Computed values

r²SCAN+rVV10 run on BiMgSb2 (P21/m) finished: volume = 28 Å³ per atom
r²SCAN+rVV10 run on BHgS (R-3m) finished: volume = 17 Å³ per atom
r²SCAN+rVV10 run on BiScTe3 (R3m) finished: volume = 32 Å³ per atom
r2SCAN meta-GGA run on K2Se3 (Cmce) finished: volume = 28 Å³ per atom [observed: K2Se3 (Cmc21): volume 30.89 Å³/atom (diffraction)]